Simulation summary

crystal	symmetry	case	observed	theory	remark	result
BaMgZn2	Amm2	-	-	WC	-	atomic volume 25.3 Å^3/atom
GeSbSe3	R-3	-	-	mTASK	-	mh* (harmonic average over directions) 0.330 mₑ
Ti6Al2N	No. 164	-	-	PET-OMat-S (machine-learned potential)	-	heat of formation -0.68 eV/atom
ordered WGe0.5Si1.5	No. 123	-	-	DFT-r2SCAN	-	phonon-limited in-plane resistivity ρab at 300 K 15.06 μΩ·cm; c-axis electron-phonon resistivity at 300 K 10.17 μΩ·cm; electron-phonon coupling constant λ 0.093; electronic mean free path at T = 300 K 41.45 nm
ZrRu3O8	No. 71	-	-	DFT-PBEsol	-	heat of formation -1.61 eV/atom
Ta8Ge3C	No. 89	-	-	DFT (LDA)	doubtful: it includes the strain energy of another functional's geometry	heat of formation -0.22 eV/atom
Pt3Cu2	No. 166	12 GPa	-	DFT-r2SCAN	-	lattice constant a 2.680 Å; c 32.15 Å; density ρ 17.75 g/cm3; average nearest-neighbor distance 2.590 Å; shortest center-to-vertex distance in the Cu coordination polyhedron 2.587 Å; maximum first-shell Cu–neighbour separation r_max 2.680 Å
BeOsGe	No. 107	-	-	MACE-MPA-0 (machine-learned potential)	-	atomic volume 12.2 Å^3/atom
NbO	Pm-3m	+0.5% uniaxial strain along [111]	unstrained NbO (Pm-3m): volume = 12.44 Å³/atom (diffraction)	DFT-HSE06	-	atomic volume 12.4 Å^3/atom
ZnAlAsSe	No. 160	-0.5% isotropic strain within the (0001) plane	-	PBEsol+D3	-	atomic volume 21.9 Å^3/atom
Cs2K2OAt2	No. 139	-	-	r²SCAN+D3(BJ)	-	atomic volume 41.1 Å^3/atom
LiCuGa2Se4	No. 121	-	-	DFT-PBEsol	-	c13 43.13 GPa; c33 75.59 GPa; c44 30.08 GPa; Poisson's ratio (Hill) 0.310; polycrystalline longitudinal sound velocity 4.159 km/s; transverse sound velocity vt of the polycrystalline aggregate 2.184 km/s
Ba2MnZn2As2O2	No. 139	+0.5% isotropic strain within the (001) plane	-	AM05	-	magnetic moment per atom 0.54 μB per atom
Ru2C	Pnnm	-	-	DFT-r2SCAN	-	density of electronic states g(E) within roughly 0.2 eV on either side of the Fermi level 0.965 states/eV per atom
Y2ScZn3	No. 123	-	-	PET-OMAD-S (machine-learned potential)	-	lowest zone-center optical phonon frequency (negative if imaginary) 85.95 cm⁻¹
V2B3	No. 63	uniaxially strained by +2% along [100]	-	DFT-r2SCAN	-	density of electronic states g(E) within roughly 0.2 eV on either side of the Fermi level 0.392 states/eV per atom; strain-induced change in total energy 4.686 meV per atom; stress along the uniaxial loading direction (positive for tension) 8.916 GPa
Z-phase TaCrN	-	-	-	r²SCAN+SOC	-	atomic volume 11.0 Å^3/atom
LaBiIn2O6	No. 44	-	-	DFT-r2SCAN	-	heat of formation -2.12 eV/atom
TlNbOBr4	C2	at 2 GPa	-	r²SCAN+rVV10	-	maximum first-shell Nb–neighbour separation r_max 1.777 Å; dilatation ΔV/V -7.194 %
Ti2ZnGa3	No. 166	with the lattice vectors of Zr2ZnGa3	-	DFT (LDA)	-	density of electronic states g(E) within roughly 0.2 eV on either side of the Fermi level 0.693 states/eV per atom
CaAlF6	Fm-3m	-	-	WC	-	density of electronic states g(E) within roughly 0.2 eV on either side of the Fermi level 1.401 states/eV per atom
Sn3Si4Ge2C3	No. 8	-	-	SevenNet-l3i5 (machine-learned potential)	-	heat of formation 0.45 eV/atom
ordered In0.25Al0.75As	No. 215	-	-	DFT-PBEsol	-	atomic volume 24.0 Å^3/atom
MgSc2GeO6	P-3m1	+0.8% biaxial strain in the (0001) plane	-	rigid-ion Morse (force field)	-	strain-induced change in total energy 1.099 meV per atom; avg. in-plane stress (+ = tension) 1.704 GPa